Calculated properties

At the DFT-PBE level, SbAgF4 [R-3m, no. 166] shows a me* of 0.76 m₀.

At the DFT-PBE level, TlInAsBr [Fmmm, no. 69] (-1.5% biaxial strain in the (001) plane) shows a density of states within about 0.2 eV of the Fermi energy of 0.171 states/eV per atom, a ΔE vs. the undeformed cell of 2.127 meV/atom and an average in-plane stress (tensile positive) of -0.720 GPa.

According to HSE06@PBE, hexagonal BN (at 1.5 GPa) has a theoretical min. direct gap of 4.700 eV. Experiment gives BN (hexagonal (layered), P63/mmc) a smallest direct gap of 6.42 eV (film, 300 K, photocurrent excitation spectroscopy).

According to PBE+U, TiMnO3F2 [P2_1/m, no. 11] has a maximum site-projected spin moment of 3.710 μ_B.

At the DFT-PBEsol level, Pt2BeSi [Fm-3m, no. 225] (on the lattice of Pt2BeGa) (remark: without LO-TO splitting) shows a highest-frequency Γ mode without LO–TO splitting of 285 cm⁻¹.

At the DFT (r2SCAN) level, ZrTi2Nb2N5 [R3m, no. 160] (-3.6% uniaxial strain along [0001]) shows a cell parameter a of 3.129 angstrom, a c of 36.84 angstrom, a mass density of 7.063 g/cm^3, an average nearest-neighbor distance ⟨dNN⟩ of 2.174 angstrom, a shortest center-to-vertex distance in the Zr coordination polyhedron of 2.242 angstrom and a maximum first-shell Zr–neighbour separation r_max of 2.243 angstrom.

According to rSCAN, γ-TiAl has a volume per atom of 16.0 Å3/atom.

According to PET-OMat-S (machine-learned potential), RbPbBr3 [Pm-3m, no. 221] (at 2 GPa) has a lowest zone-center optical phonon frequency (negative if imaginary) of -28.56 cm⁻¹.

According to DFT-PBEsol, hcp Al [P63/mmc] has a density of states at the Fermi level of 0.418 states/eV per atom and a total energy with respect to the face-centered cubic phase of 34.45 meV/atom.

According to DFT-PBE, CdS [P6_3mc, no. 186] (at 1 GPa) has a lowest zone-center optical phonon frequency (negative if imaginary) of 33.36 cm⁻¹.

At the DFT-PBEsol level, FeTi2O3Se [Cm] shows a density of states within about 0.2 eV of the Fermi energy of 0.307 states/eV per atom, a spin polarisation in the vicinity of the Fermi level of -88.78 % and a maximum site-projected spin moment of 2.723 μ_B.

At the hybrid DFT (HSE06) level, an isolated sheet of ordered Sn0.5Ge0.5SSe (remark: doubtful) shows an EA of 5.15 eV.

According to PET-OMat-S (machine-learned potential), GeSi11 [R3, no. 146] has a Voigt–Reuss–Hill shear modulus of 61.05 GPa, a VRH Young's modulus of 147.8 GPa, a stiffness matrix element C11 of 174.2 GPa, a stiffness matrix element C12 of 50.09 GPa, a stiffness matrix element C13 of 31.93 GPa and a stiffness matrix element C33 of 189.3 GPa.

At the HSE06@PBE level, CdI2-type HfS2 (+1.5% biaxial strain in the (0001) plane) shows a theoretical energy band gap of 1.85 eV. When unstrained HfS2 (1T layered, P-3m1) is measured, the band gap is 2.0 eV.

At the DFT (LDA) level, GaN [P6_3/mmc, no. 194] (started as NiAs type) shows a theoretical energy band gap of 0.97 eV. In experiments on GaN (hexagonal, P63mc), the band gap is 3.36 eV (300 K).

At the BLYP level, ordered Cd0.75Hg0.25Te [P-43m, no. 215] (+1% biaxial strain in the (001) plane) shows a ΔE vs. the undeformed cell of 0.679 meV/atom and an average in-plane stress (tensile positive) of 0.300 GPa.

According to DFT-PBEsol, ordered Mn3Si0.5Sn0.5C [P4/mmm, no. 123] (+2.4% biaxial strain in the (001) plane, other dimensions held) has a magnetic moment of 0.60 μ_B/atom.

According to DFT-PBEsol, Y3InC [Pm-3m] (-2.4% biaxial strain in the (110) plane) has a lowest zone-center optical phonon frequency (negative if imaginary) of 89.89 cm⁻¹.

According to DFT-PBE, ordered Hf0.5Zr0.25Ti0.25N [Pmm2, no. 25] (+1% biaxial strain in the (001) plane) has a maximum first-shell N–neighbour separation r_max of 2.313 angstrom and a strain perpendicular to the (001) plane of -0.674 %.

According to vdW-DF2, ordered Ge0.25Si0.75 [P-4m2, no. 115] has a lowest zone-center optical phonon frequency (negative if imaginary) of 131.9 cm⁻¹.

At the CHGNet 0.3.0 (machine-learned potential) level, CoNi2Si6 [Immm, no. 71] (+0.75% biaxial strain in the (001) plane) shows a ΔE vs. the undeformed cell of 0.529 meV/atom and an average in-plane stress (tensile positive) of 0.842 GPa.

At the DFT-PBEsol level, InGaNAs [R3m, no. 160] shows a ΔHf of 0.17 eV/atom.

At the DFT (LDA) level, B5P3As2 [R3m, no. 160] (+3% biaxial strain in the (0001) plane, other dimensions held) shows a direction-averaged hole mass mh (harmonic mean) of 0.268 m₀, a ΔE vs. the undeformed cell of 27.79 meV/atom and an average in-plane stress (tensile positive) of 11.51 GPa.

At the DFT-PBEsol level, BaSrTi2O6 [I4mm] (+2% biaxial strain in the (100) plane) shows a c of 8.124 angstrom, a mass density of 5.452 g/cm^3, an average nearest-neighbor distance ⟨dNN⟩ of 2.074 angstrom, a shortest center-to-vertex distance in the Ti coordination polyhedron of 1.837 angstrom, a maximum first-shell Ti–neighbour separation r_max of 2.226 angstrom and a strain perpendicular to the (100) plane of -1.070 %.